We ran DFT-PBEsol on the lithium manganese oxide LiMn4O8 in R-3m (+1% axial strain in the [0001] direction) and found that its average lateral strain is -0.040 %.
When the barium hafnium titanium oxide Ba3HfTi2O9 in Amm2 (-2.4% axial strain in the [001] direction) is calculated with DFT-r2SCAN (remark: doubtful), the hole eff. mass (directional harmonic avg.) is 1.312 m₀.
We ran DFT-HSE06 on the lead bromide PbBr2 in Cmce (+0.5% (001) biaxial strain) and found that its computed E_g^dir is 3.460 eV. In experiments on unstrained PbBr2 (Pnma), the band gap is 4.1 eV (8 K, two-photon excitation spectroscopy).
When FeSiAs in F-43m is calculated with DFT-PBE, the E_f is 0.02 eV/atom.
When the hafnium zirconium niobium sulfide HfZrNbS6 in P3m1 (+2.4% (0001) biaxial strain) is calculated with DFT-r2SCAN, the electronic density of states near the Fermi level (within about 0.2 eV) is 0.302 states/eV per atom.
When the tungsten titanium oxide WTi3O8 in C2/m (+2% (001) biaxial strain) is calculated with DFT-PBEsol, the computed VBM–CBM gap is 0.00 eV.
When the palladium nickel silicide PdNiSi2 in Pmn2_1 (+3.6% [001]/[100] shear strain) is calculated with PW91, the electronic density of states near the Fermi level (within about 0.2 eV) is 0.312 states/eV per atom.
We ran PBE+U on LiMn2AsO6 in Cmm2 and found that its volume is 11.1 Å³ per atom.